First-principles data

Task: estimate the DFT (r2SCAN) result for Ba2SrGaO in P4/mmm.
Answer: elastic tensor component C33 70.46 GPa, elastic tensor component C44 24.12 GPa, VRH Poisson's ratio 0.254, longitudinal wave speed cL in a polycrystal 3.688 km/s, transverse wave speed cT in a polycrystalline solid 2.118 km/s and elastic Debye temperature θD 224.6 K

Q: What does SevenNet-l3i5 (machine-learned potential) give for cubic Au7Co intermetallic in Fm-3m, No. 225 (lattice fixed to that of Ir7Co)?
A: The longitudinal wave speed cL in a polycrystal is 4.640 km/s, the transverse wave speed cT in a polycrystalline solid is 1.782 km/s and the elastic Debye temperature θD is 248.6 K.

Task: estimate the DFT (LDA) result for cubic NbRu2Al intermetallic in Pm-3m, No. 221 (remark: doubtful: it includes the strain energy of another functional's geometry).
Answer: energy per atom referenced to the Fm-3m atomic arrangement 59.77 meV atom⁻¹

Q: What does rev-vdW-DF2 give for monoclinic MoW3Se4Te4 in Cm, No. 8 (+2% [100] uniaxial strain, lateral dimensions fixed) (remark: doubtful)?
A: The direction-averaged hole mass mh (harmonic mean) is 0.592 m_0.

Q: What does DFT (r2SCAN) give for monoclinic tungsten telluride (W5Te8) in C2/m, No. 12 (uniaxially strained by -1.5% along [001])?
A: The V/N is 24 Å³/atom.

Task: estimate the BLYP result for RuCo2PtRh2Al6 in Pmm2.
Answer: density of states within about 0.4 eV of the Fermi energy 0.347 states/eV per atom

Task: estimate the SevenNet-l3i5 (machine-learned potential) result for Rb2CrCl2Br2 in I4/mmm (on the lattice of Rb2MgCl2Br2).
Answer: elastic tensor component C44 1.28 GPa and VRH Poisson's ratio 0.363

Task: estimate the EAM (force field) result for monoclinic Ag5Cu3 intermetallic in P2/m, No. 10 (+0.8% (001) biaxial strain).
Answer: V/N 15 Å³/atom

Task: estimate the rVV10 result for monoclinic C5H4N2O2 in P2_1/m, No. 11.
Answer: V/N 10 Å³/atom
As measured, C5H4N2O2 (P21/m) has a volume of 10.17 Å³/atom (293 K, diffraction).

Task: estimate the r2SCAN+D3(BJ) result for monoclinic C4H6 in C2/m, No. 12 (remark: doubtful).
Answer: direction-averaged hole mass mh (harmonic mean) 1.319 m_0

Q: What does HSEsol give for hexagonal Ta2CoAl3 intermetallic in P6_3/mmc, No. 194?
A: The theoretical band-gap energy is 0.0 eV.

Task: estimate the DFT-PBEsol result for monoclinic SnSeO5 in C2/c, No. 15 (remark: doubtful).
Answer: direction-averaged hole mass mh (harmonic mean) 2.799 m_0

Q: What does hybrid DFT (HSE06) give for CrCo2Sn in Fm-3m (on the lattice of CrRh2Sn)?
A: The theoretical band-gap energy is 0.0 eV.

Task: estimate the GAM result for tetragonal strontium molybdenum selenide (Sr3Mo2Se7) in I4/mmm, No. 139.
Answer: formation energy from the elements -0.6 eV per atom

Task: estimate the r2SCANh result for tetragonal hafnium vanadium tungsten oxide (HfV2WO10) in P4, No. 75 (remark: doubtful: the cell's symmetry or starting geometry may have kept it from a lower structure).
Answer: theoretical band-gap energy 2.1 eV

Task: estimate the TM result for Ga2CrTeO8 in Cmmm (+1.2% biaxial strain in the (001) plane).
Answer: net magnetization 0.2 μB/atom